When Cu2In2SO3 in Cm, no. 8 is calculated with optB86b-vdW (remark: doubtful: it includes the strain energy of another functional's geometry), the ΔEf is -1.01 eV/atom.

We ran TM on Ti2V4CN5 in P3m1, no. 156 and found that its calculated electronic band gap is 0.00 eV.

We ran DFT-PBEsol on Ca3NBi in P6_3/mmc, no. 194 (cell parameters taken from Ca3NSb) and found that its lowest zone-center optical phonon frequency (negative if imaginary) is 54.35 cm⁻¹.

When V2MoO8 in Cmm2, no. 35 (uniaxially strained by -1.5% along [010]) is calculated with DFT (r2SCAN) (remark: doubtful: two programs disagree under PBEsol), the c-axis lattice parameter is 4.197 angstrom. In the lab, V2MoO8 (Cmm2) shows a = 3.62, b = 19.4, c = 4.13 Å (diffraction, on the paper's own axes).

We ran DFT (LDA) on In3AlAs3Sb in Pm and found that its ΔEf is -0.21 eV/atom.

We ran DFT-PBEsol on ScNaSe2 in R3m and found that its ΔEf is -1.49 eV/atom.

When Ni2AuCu in P4/mmm, no. 123 is calculated with r²SCAN+SOC, the magnetization M is 0.28 μB per atom.

When B2 CoZr in Pm-3m is calculated with DFT (LDA) (remark: not the ground state), the average volume per atom is 15.0 Å³/atom. Experiment gives it a volume of 16.09 Å³/atom (diffraction).

When AuSnSb in P3m1, no. 156 is calculated with PET-MAD-S 1.6 (machine-learned potential), the lowest zone-center optical phonon frequency (negative if imaginary) is 74.76 cm⁻¹.

We ran DFT (LDA) on SnSe2O6 in P2_1/c, no. 14 and found that its average volume per atom is 14.1 Å³/atom.

We ran DFT (r2SCAN) on In3Ga2AlSb6 in C222, no. 21 and found that its ΔEf is -0.23 eV/atom.

We ran DFT (r2SCAN) on Cd3Zn2Se3STe in Cm, no. 8 (uniaxially strained by +2% along [010], zero transverse strain) and found that its energy difference ΔE with respect to the unstrained lattice is 2.676 meV/atom and its longitudinal stress in uniaxial tension (+) or compression (−) is 1.590 GPa.

We ran DFT (r2SCAN) on NiPtSb2 in P-3m1, no. 164 and found that its DOS near EF (about ±0.2 eV) is 0.526 states/eV per atom and its Fermi velocity averaged over the Fermi surface is 6.518 10⁵ m/s.

We ran SCAN on gamma′-Ni4N (+2.4% biaxial strain parallel to (001), zero out-of-plane strain) (remark: doubtful: the cells may be in different spin or electronic states, so their differences needn't come from the stated change) and found that its DOS near EF (about ±0.2 eV) is 1.289 states/eV per atom, its spin polarization P close to the Fermi level is -57.80 % and its maximum site-projected spin moment is 0.853 Bohr magnetons.

When BaCu2Te2 in P-3m1, no. 164 is calculated with DFT (r2SCAN), the ΔEf is -0.79 eV/atom.

When cubic perovskite LiTaO3 is calculated with DFT (r2SCAN), the lattice constant a is 3.930 angstrom, the calculated density is 6.453 g/cm^3, the average nearest-neighbor distance is 2.128 angstrom and the average distance from Li to its 12 nearest neighbors is 2.779 angstrom. As measured, LiTaO3 (R3c) has a density of 7.454 g/cm³.

When LaYAg2Te4 in P2_1, no. 4 is calculated with DFT-PBEsol, the aggregate compressional wave velocity VP is 3.216 km s⁻¹, the speed of sound (shear waves, polycrystal) is 1.702 km s⁻¹ and the ΘD (elastic) is 182.9 K.

We ran DFT-PBEsol on Ba8Si3GeO16 in Pm (remark: doubtful) and found that its mh* (harmonic average over directions) is 2.704 m₀.

We ran hybrid DFT (HSE06) on In3Al2As3Sb2 in R3m and found that its average volume per atom is 28.7 Å³/atom.

We ran PET-OMAD-S (machine-learned potential) on ZnPbP2 in I-42d, no. 122 and found that its bulk modulus is 61 GPa.

When Zr5TiZn2In4 in I4/mmm, no. 139 is calculated with DFT (r2SCAN), the calculated density is 7.483 g/cm^3, the average nearest-neighbor distance is 2.981 angstrom, the lattice constant a is 4.370 angstrom, the c-axis lattice parameter is 25.42 angstrom, the average distance from Zr to its 12 nearest neighbors is 3.057 angstrom and the average distance from Ti to its 12 nearest neighbors is 3.080 angstrom.

When AuGeAs in P3m1, no. 156 is calculated with RPA@r²SCAN, the ΔEf is 0.19 eV/atom.

When SiGe in P-3m1 (-0.75% biaxial strain in the (0001) plane) is calculated with DFT (r2SCAN), the energy difference ΔE with respect to the unstrained lattice is 1.738 meV/atom and the average in-plane normal stress (+ tensile, − compressive) is -1.650 GPa.

When Ba2SrLa3Ca6 in I4mm (+3% biaxial strain in the (110) plane, other dimensions held) is calculated with DFT (r2SCAN), the average nearest-neighbor distance is 3.905 angstrom, the shortest Ca–neighbor distance in the first coordination shell is 3.748 angstrom and the maximum first-shell Ca–neighbour separation r_max is 4.681 angstrom.

When InGa2Sb3 in C222_1, no. 20 is calculated with PET-OMat-S (machine-learned potential), the ΔEf is -0.12 eV/atom.

When Ca2N2H in C2/c, no. 15 is calculated with DFT (r2SCAN), the DOS near EF (about ±0.2 eV) is 0.299 states/eV per atom.

We ran DFT (r2SCAN) on Cr3Si-type Mo3Sn (+0.8% (110) biaxial strain) and found that its calculated density is 10.12 g/cm^3, its average nearest-neighbor distance is 2.624 angstrom, its shortest Sn–neighbor distance in the first coordination shell is 2.838 angstrom, its maximum first-shell Sn–neighbour separation r_max is 2.865 angstrom and its strain perpendicular to the (110) plane is -0.656 %.

We ran M06-HF on GaAl6BN8 in P-4m2, no. 115 (+1% (001) biaxial strain) and found that its calculated direct gap Eg,dir is 9.839 eV.

When InAl2P2As in I-4m2, no. 119 is calculated with DFT (r2SCAN), the lowest zone-center optical phonon frequency (negative if imaginary) is 83.81 cm⁻¹, the average κL at 300 K is 31.46 W/m·K, the κ_lat ⊥ c at 300 K is 36.64 W/m·K and the mean κ_lat of the monoisotopic crystal at T = 300 K is 31.55 W/m·K.

We ran r²SCAN+SOC on ZnTe in P6_3/mmc, no. 194 and found that its calculated electronic band gap is 0.00 eV. When ZnTe (F-43m) is measured, the band gap is 2.26 eV (298 K).

When BaLa3Pd in Pm-3m is calculated with SCAN+rVV10, the ΔEf is -0.18 eV/atom.

When GaSe in P6_3/mmc, no. 194 (cell parameters taken from GaS) is calculated with DFT (LDA) (remark: without LO-TO splitting), the highest-frequency Γ mode without LO–TO splitting is 344 cm⁻¹. Experiment gives unstrained GaSe (hexagonal layered (beta), P63/mmc) a highest zone-centre phonon of 306.4 cm⁻¹ (single crystal, Raman scattering).